We ran BLYP+U+SOC on the (100) surface of DyAu2Al2 (P4/nmm) (4.3 Å film) and found that its net magnetic moment is 1.04 μB per atom.

We ran DFT-r2SCAN on Fe3 Mn2 Ni2 (C2/m) (remark: not the ground state) and found that its net magnetic moment is 2.20 μB per atom.

We ran DFT-HSE06 on the (11-20) Au1 Ni1 Pd2 surface (R-3m) (8.3 Å thick) (remark: doubtful: the cells may be in different spin or electronic states, so their differences needn't come from the stated change) and found that its net magnetic moment is 0.43 μB per atom.

As measured, Ni0.75Pd0.25 (alloy, Fm-3m) has a saturation moment per atom of 0.59 μB. When Ni3 Pd1 (C2/m) is calculated with DFT-PBEsol, the net magnetic moment is 0.58 μB per atom.

When NbCo2Al (Fm-3m) is measured, the saturation moment per atom is 0.338 μB (L2_1). When Heusler NbCo2Al is calculated with DFT-HSE06, the net magnetic moment is 0.50 μB per atom.

We ran DFT-PBEsol on the (111) fcc Ni surface (18.0 Å thick) (remark: doubtful) and found that its net magnetic moment is 0.63 μB per atom.

We ran DFT-r2SCAN on the (0001) surface of Ni3Fe (P63/mmc) (4.0 Å film) (remark: doubtful) and found that its net magnetic moment is 1.37 μB per atom.

When the (11-20) Gd2 Tl1 surface (P63/mmc) (5.4 Å thick) is calculated with DFT-HSE06, the net magnetic moment is 5.12 μB per atom.

When O1 Pr1 Sb1 Zn1 (P4/nmm) is calculated with TASK, the net magnetic moment is 0.51 μB per atom.

We ran DFT-HSE06 on the (100) surface of CoNi2Zn (I4/mmm) (7.1 Å film) (remark: doubtful: the cells may be in different spin or electronic states, so their differences needn't come from the stated change) and found that its net magnetic moment is 0.82 μB per atom.

We ran DFT-PBEsol on Cr1 La1 S3 (Pnma) and found that its net magnetic moment is 0.60 μB per atom.

When the (010) Fe2 Ni4 Pt1 surface (Cm) (6.4 Å thick) is calculated with DFT-PBEsol, the net magnetic moment is 1.27 μB per atom.

When Co1 Fe2 Mn5 Pd1 (Cm) is calculated with DFT-PBEsol (remark: doubtful), the net magnetic moment is 0.00 μB per atom.

We ran DFT-HSE06 on Mn2FePtNi4 (Cmmm) and found that its net magnetic moment is 1.80 μB per atom.

We ran DFT-HSE06 on Ag1 Co1 Ti4 (P4/mmm) and found that its net magnetic moment is 0.09 μB per atom.

We ran WC on Ag1 Al2 Co1 Cu1 (Cmcm) and found that its net magnetic moment is 0.32 μB per atom.

We ran DFT-r2SCAN on EuCuGa3 (I4mm) (remark: not the ground state) and found that its net magnetic moment is 1.37 μB per atom.

When Cr1 I1 Se1 (P21/m) is calculated with DFT (LDA), the net magnetic moment is 1.00 μB per atom.

When the (100) O1 S1 U1 surface (P4/nmm) (7.5 Å thick) is calculated with DFT-PBEsol, the net magnetic moment is 0.67 μB per atom.

We ran DFT-r2SCAN on the (100) Fe7 Si1 surface (I4/mmm) (5.9 Å thick) and found that its net magnetic moment is 2.22 μB per atom.

When the (100) Fe1 Si2 Ti2 surface (P4/mbm) (6.0 Å thick) is calculated with DFT-PBEsol, the net magnetic moment is 0.00 μB per atom.

When a film, in (100) orientation, of Al1 Mn2 Si1 (around 8 Å in thickness, indices relative to the ordered structure's axes) is calculated with DFT-PBEsol, the net magnetic moment is 1.19 μB per atom.

When Cr2 Mn1 O8 W1 (Cmmm) is calculated with r2SCAN-L, the net magnetic moment is 0.75 μB per atom.

We ran MS-B86bl on the (100) Cr1 Nb1 Te5 surface (P21/m) (8.8 Å thick) and found that its net magnetic moment is 0.30 μB per atom.

We ran DFT-r2SCAN on the (010) Dy1 O4 Ta1 surface (P2/c) (5.4 Å thick) (remark: not the ground state) and found that its net magnetic moment is 0.83 μB per atom.

We ran DFT (LDA) on the (110) surface of CePtBi (F-43m) (9.6 Å film) and found that its net magnetic moment is 0.25 μB per atom.

We ran DFT-PBEsol on As2 Fe1 U1 (P4/nmm) (remark: doubtful) and found that its net magnetic moment is 0.09 μB per atom.

We ran DFT-PBEsol on a film, in (001) orientation, of F8 Ni2 Pt1 (film thickness ~8 Å, plane indexed on the ordered lattice, Cl replacing the outermost F atoms) and found that its net magnetic moment is 0.36 μB per atom.

When the (110) Al2 Ni1 Ti1 surface (P4/mmm) (4.0 Å thick) is calculated with DFT-PBEsol, the net magnetic moment is 0.19 μB per atom.

When the (010) surface of CrCo2 (Cmcm) (6.4 Å film) is calculated with DFT-r2SCAN (remark: doubtful), the net magnetic moment is 0.32 μB per atom.

We ran rVV10 on Mo1 S8 Sn1 V1 W1 (Cm) and found that its net magnetic moment is 0.09 μB per atom.

We ran DFT-r2SCAN on Ni5PdAgBi (Amm2) and found that its net magnetic moment is 0.26 μB per atom.